According to PET-OMat-S (machine-learned potential), rhombohedral indium iron oxide InFe3O6 in R3, rhombohedral has a B0 of 172 GPa. At the MACE-MPA-0 (machine-learned potential) level, monoclinic ordered Zr0.6Hf0.4O2 in C2/m, monoclinic shows a B0 of 237 GPa. Measurements on BaTiO3 (Pm-3m) find a bulk modulus of 200 GPa (cubic perovskite). At the SevenNet-l3i5 (machine-learned potential) level, cubic BaTiO3 in Pm-3m shows a B0 of 162 GPa. As measured, SrZrO3 (Pnma) has a bulk modulus of 157 GPa (powder, quoted from McKnight et al. and Knight and Bull). According to PBEsol, cubic SrZrO3 in Pm-3m has a B0 of 165 GPa. According to PBE, trigonal intermetallic PtPdSn2 in P-3m1, trigonal has a B0 of 113 GPa. As measured, CuSbS2 (Pnma) has a bulk modulus of 49 GPa (single crystal, synchrotron single-crystal XRD in neon). At the PET-OMat-S (machine-learned potential) level, rhombohedral copper antimony disulfide in R-3m, rhombohedral shows a B0 of 73 GPa. At the SevenNet-0 (machine-learned potential) level, orthorhombic ordered Ta0.5Nb0.5O2 in Pmn2_1, orthorhombic shows a B0 of 195 GPa. At the PET-MAD-S 1.6+D3(BJ) (machine-learned potential) level, trigonal ordered Ga0.5Al0.5As in P3m1, trigonal shows a B0 of 70 GPa. At the LDA level, trigonal ordered GaP0.5As0.5 in P3m1, trigonal shows a B0 of 82 GPa. According to MACE-MPA-0 (machine-learned potential), HfWN2 in P-6m2 has a B0 of 190 GPa. According to MACE-MPA-0 (machine-learned potential), rhombohedral B2LaScSe6 in R-3, rhombohedral has a B0 of 51 GPa. According to r2SCAN, hexagonal indium gallium aluminum sulfide In2GaAlS6 in P-6m2, hexagonal has a B0 of 85 GPa. In the lab, CoFe (Pm-3m) shows a bulk modulus of 188 GPa (300 K). According to r2SCAN+rVV10, B2 CoFe in Pm-3m, cubic has a B0 of 202 GPa. At the PBE level, tetragonal magnesium mercury zinc telluride MgHgZn2Te4 in P-4m2, tetragonal shows a B0 of 38 GPa. According to PBE, orthorhombic AlGaPSb in I2_12_12_1, orthorhombic has a B0 of 60 GPa. Experimentally, LiAg3Rh2O6 (C2/m) has a bulk modulus of 106 GPa (293 K, synchrotron powder XRD in a diamond anvil cell). According to MACE-MPA-0 (machine-learned potential), LiAg3Rh2O6 in C2/m has a B0 of 92 GPa. Measurements on unstrained PbTiO3 (tetragonal perovskite, P4mm) find a bulk modulus of 88 GPa (single crystal, Brillouin light scattering). At the PW91 level, cubic lead titanium oxide in Pm-3m, cubic (at the lattice parameters of BaTiO3) shows a B0 of 144 GPa. At the MACE-MPA-0 (machine-learned potential) level, monoclinic Ge3Mo2Si5W2 in Pm, monoclinic shows a B0 of 226 GPa. Experiment gives GaN (wurtzite, P63mc) a bulk modulus of 187 GPa (high-pressure X-ray diffraction). According to SevenNet-0 (machine-learned potential), zinc-blende gallium(III) nitride has a B0 of 183 GPa. According to PBEsol, orthorhombic intermetallic TaW3 in Cmmm, orthorhombic has a B0 of 294 GPa. As measured, unstrained NbN (Fm-3m) has a bulk modulus of 292 GPa (single crystal, from measured single-crystal elastic constants). At the PBE level, cubic niobium mononitride (at the lattice parameters of ZrN) shows a B0 of 178 GPa. As measured, unstrained Mg2Sn (Fm-3m) has a bulk modulus of 41.3 GPa (Voigt average from measured stiffnesses). According to vdW-DF-cx, antifluorite Mg2Sn in Fm-3m (on the lattice of Mg2Pb) has a B0 of 39 GPa. At the SevenNet-0 (machine-learned potential) level, monoclinic NNa2O6P in Pm, monoclinic shows a B0 of 15 GPa. According to PET-OMat-S (machine-learned potential), monoclinic B2NP in Cm, monoclinic has a B0 of 177 GPa. According to PET-OMAD-S (machine-learned potential), cubic perovskite caesium cadmium chloride has a B0 of 33 GPa. At the CHGNet 0.3.0 (machine-learned potential) level, MnCoF4 in Cmmm shows a B0 of 75 GPa. In experiments on CdTe (zincblende, F-43m), the bulk modulus is 42 GPa (powder, high-pressure XRD). At the PET-OMat-S (machine-learned potential) level, wurtzite cadmium telluride in P6_3mc, hexagonal shows a B0 of 32 GPa. According to PET-OMat-S (machine-learned potential), CdMnSe2 in Pm has a B0 of 46 GPa. According to MACE-MPA-0 (machine-learned potential), tetragonal tungsten niobium silicide WNbSi4 in P4/mmm, tetragonal has a B0 of 246 GPa. At the PBEsol level, trigonal AsIn3P2 in P3m1, trigonal shows a B0 of 63 GPa. According to PET-OMat-S (machine-learned potential), orthorhombic intermetallic Li2Mg in Cmcm, orthorhombic (at the lattice parameters of Li2In) has a B0 of 26 GPa. Measurements on NiAl (Pm-3m) find a bulk modulus of 158 GPa. According to r2SCAN, B2 NiAl in Pm-3m has a B0 of 176 GPa.